{"formula": "GaN", "sg": "P42/mnm", "case": "neutral Cu interstitial, 32-atom cell, Ga-rich", "xc": "PBEsol", "formation enthalpy [eV]": 4.42}
{"formula": "Ga₃IrZr₂", "sg": "R3̄m", "xc": "r2SCAN", "calculated Eg [eV]": 0.00}
{"formula": "Hf₃O₈Sn", "sg": "P4̄3m", "xc": "PBEsol", "remark": "doubtful: two programs disagree under PBEsol", "E_form [eV atom⁻¹]": -3.07}
{"formula": "La2Pt4Zn3Al", "sg": "P-4m2", "case": "neutral La-on-Pt antisite (site 2 of 3), 30-atom cell, from the pure elements", "xc": "r²SCAN+SOC", "remark": "doubtful: it includes the strain energy of another functional's geometry", "formation enthalpy [eV]": 2.16}
{"formula": "Ti2MoN3", "sg": "P4/mmm", "xc": "RPA@r²SCAN", "remark": "doubtful: the cell and its end members may not have kept one structure", "energy of mixing ΔE_mix (reference states: MoN and TiN, both in space group Pm3̄m) [meV per atom]": -13.57}
{"formula": "O₆PoPtSr", "sg": "P312", "xc": "HSE06", "calculated Eg [eV]": 2.56}
{"formula": "SnGeSb4Te8", "sg": "Pm", "case": "sheet, 1 layer", "xc": "rVV10", "mean NN distance [Å]": 3.021, "thickness excluding van der Waals radii [Å]": 11.51, "lattice parameter a [Å]": 4.342, "cell length b [Å]": 7.526}
{"formula": "HfAgZn", "case": "(10-10) film, about 13 Å thick (on the ordered crystal's own axes), with Cd for the outermost Ag", "xc": "HSE06", "electronic density of states near the Fermi level (within about 0.2 eV) [states/eV per atom]": 0.630}
{"formula": "Cs2GaH4F", "sg": "P4/mmm", "xc": "r2SCAN", "average volume per atom [Å^3/atom]": 20.4}
{"formula": "AgBiCu₄", "sg": "F4̄3m", "case": "Mg at the Ag position, 1/4 substitution", "xc": "r²SCAN+rVV10+SOC", "substitution energy E_sub [eV]": -0.68}
{"formula": "Ba₂O₆TiZr", "sg": "Fm3̄m", "case": "neutral Zr antisite on the Ba site, 30-atom simulation cell", "lab value": "undoped Ba2O6TiZr (alloy, Pm-3m): band gap = 3.3 eV (diffuse reflectance)", "xc": "r²SCAN50", "remark": "doubtful", "calculated maximum bandgap in the neighbourhood of the Fermi energy [eV]": 5.125, "calculated energy of the lowest unoccupied state relative to the highest occupied state [eV]": 5.125}
{"formula": "AlGaN₃Sc", "sg": "P6₃mc", "case": "C at the N position (next to 3 Al and 1 Sc), 1/18 substitution", "xc": "HSE06", "remark": "doubtful", "calculated maximum bandgap in the neighbourhood of the Fermi energy [eV]": 2.062}
{"formula": "Ga₅P₃Sb₂", "sg": "Imm2", "case": "(010) face, thickness t = 10.1 Å", "xc": "r²SCAN+D3(BJ)", "IP [eV]": 4.82}
{"formula": "AgCaS₄Ta", "sg": "Cmcm", "case": "Sb at the Ca position, 1/4 substitution", "xc": "PBEsol", "remark": "doubtful", "substitution energy E_sub [eV]": 4.81}
{"formula": "HfZr3STe7", "sg": "P3m1", "case": "Y substituting for Hf, 1 in 4", "xc": "HSE06+D3(BJ)", "substitution energy E_sub [eV]": -0.75}
{"formula": "Fe₃Mn₂Ni₃Pt₂", "sg": "P4mm", "xc": "HSE06", "remark": "not the ground state", "calculated Eg [eV]": 0.00}
{"formula": "Ca₃In₃Sn₂", "sg": "Cmcm", "case": "(001) face, thickness t = 16.3 Å", "xc": "HISS", "remark": "doubtful: it includes the strain energy of another functional's geometry", "E_surf [J m-2]": 0.51}
{"formula": "Co2Al2Ge", "sg": "P-3m1", "case": "neutral Ge-on-Al antisite, 30-atom cell", "xc": "mBEEF", "electronic density of states near the Fermi level (within about 0.4 eV) [states/eV per atom]": 0.556}
{"formula": "PrRuSi", "sg": "P4/nmm", "case": "Zr substituting for Pr, 1 in 8", "xc": "PBEsol", "lattice parameter a [Å]": 4.141, "cell length c [Å]": 6.658, "average distance from the dopant site to its 10 nearest neighbors [Å]": 2.985, "relative variation of the volume per atom [%]": -1.881}
{"formula": "Cd₂Mg₃Se₉Zn₄", "sg": "Cm", "xc": "r2SCAN", "average electron effective mass [m_e]": 0.14}
{"formula": "ferroelectric LiNbO3", "sg": "R3c", "case": "Cu substituting for Li, 7.14% Cu", "lab value": "undoped LiNbO3 (R3c): optical gap = 3.8 eV (single crystal, approximate, absorption edge at 330 nm)", "xc": "HSEsol", "calculated maximum bandgap in the neighbourhood of the Fermi energy [eV]": 2.993, "calculated energy of the lowest unoccupied state relative to the highest occupied state [eV]": 2.993}
{"formula": "BaBi₂Pd₄", "sg": "P4₂/mnm", "case": "Sb at the Bi position, 1/8 substitution", "xc": "MACE-MPA-0 (machine-learned potential)", "substitution energy E_sub [eV]": -0.60}
{"formula": "Ti5Zn2Al", "sg": "I4/mmm", "case": "(100) surface, 4.0 Å film", "xc": "PET-MAD-S 1.6 (machine-learned potential)", "E_surf [J m-2]": 1.95}
{"formula": "Li₂Se₂Sr", "sg": "P3̄m1", "case": "(112̄0) face, thickness t = 10.7 Å", "xc": "HSE06", "E_vac − E_CBM [eV]": 1.83}